| crystal | space group | system | functional | remark | result | measured |
|---|---|---|---|---|---|---|
| tausonite (TiSrO₃) | - | +1% biaxial strain in the (001) plane | GGA-PBE | - | energy relative to the unstrained cell 2.374 meV/atom; mean in-plane stress, positive in tension 3.314 GPa | - |
| ordered Sn₀.₅Ge₀.₅Se | Pmc2₁ | +2% uniaxial strain along [100] | GW (G₀W₀@PBE) | - | computed smallest direct gap 1.049 eV | - |
| ordered Sn₀.₂₅Si₀.₇₅ | R3m | +1% uniaxial strain along [11-20] | GGA-PBEsol | - | energy relative to the unstrained cell 0.843 meV/atom; uniaxial stress, positive in tension 1.123 GPa | - |
| TiCoO₂Br₂ | - | nanosheet, +2% uniaxial strain in its plane, at right angles to a shortest lattice vector | GGA-PBEsol | - | magnetic moment 0.5 μB/atom | - |
| BiSb | Fm-3m | - | PBE+D3(BJ) | - | energy relative to the R3m structure 28.33 meV/atom | - |
| matlockite PbFCl | - | +3% biaxial strain in the (001) plane | GLLB-SC | - | electron effective mass 0.51 m_e | - |
| 3R-MoSe₂ | - | - | LDA | - | volume 19 Å³/atom | - |
| wurtzite GaSb | P6₃mc | -1.2% uniaxial strain along [11-20] | GGA-PBEsol | without LO-TO splitting | highest zone-center phonon 224 cm-1 | GaSb (F-43m): highest zone-centre phonon = 226 cm⁻¹ (by Raman scattering, on a bulk sample) |
| LiNbO3-type TaLiO₃ | - | +1.2% biaxial strain in the (0001) plane | SevenNet-l3i5+D3(BJ) (machine-learned potential) | - | lowest optical phonon at the zone centre (negative if imaginary) 130.3 cm⁻¹ | - |
| Sn₂Ni₃Sb₂ | C2/m | +1.5% uniaxial strain along [001] | GGA-PBE | - | computed band gap 0.0 eV | - |
| ordered Hf₀.₅Zr₀.₅O₂ | Pc | +1.6% uniaxial strain along [010] | HSE06@PBE | - | computed band gap 6.1 eV | - |
| SnHf₂GeO₈ | Cm | - | PBEsol+U | doubtful | hole mass (harmonic mean over directions) 5.001 m_e | - |
| Al2BN3 | P3m1 | at 6 GPa | vdW-DF-cx | - | hole mass (harmonic mean over directions) 0.830 m_e | - |
| SiGe | Pmma | - | HSE | - | computed smallest direct gap 1.230 eV | - |
| GeZnSSe | P-6m2 | at 6 GPa | rev-vdW-DF2 | - | volume 22 Å³/atom | - |
| W₂CsN₆ | Fd-3m | at 2.5 GPa | PW91 | - | density of states within about 0.4 eV of the Fermi level 0.988 states/eV per atom | - |
| ordered Hf₀.₁₂₅Ti₀.₈₇₅Si | Cm | -1.6% uniaxial strain along [010] | r²SCAN | - | volume 15 Å³/atom | - |
| CaSrTi2O6 | Amm2 | - | r²SCAN | - | formation energy -3.4 eV/atom | - |
| ordered Hf₀.₅Zr₀.₅N | P-3m1 | - | GGA-PBEsol | - | formation energy -1.9 eV/atom | - |
| GaAlNAs | P3m1 | - | GGA-PBE | - | volume 17 Å³/atom | - |
| V2Si | P63/mmc | - | MACE-MPA-0 (machine-learned potential) | - | volume 13 Å³/atom | - |
| cubic perovskite PbCsCl₃ | - | +1.6% biaxial strain in the (001) plane | LDA | - | computed smallest direct gap 1.983 eV | - |
| SnZrSe₃Te | - | nanosheet, +3% biaxial strain in its plane | r²SCAN+rVV10+SOC | doubtful | work function 5.6 eV | - |
| half-Heusler PtTiGe | F-43m | - | PBE0 | - | computed band gap 2.3 eV | - |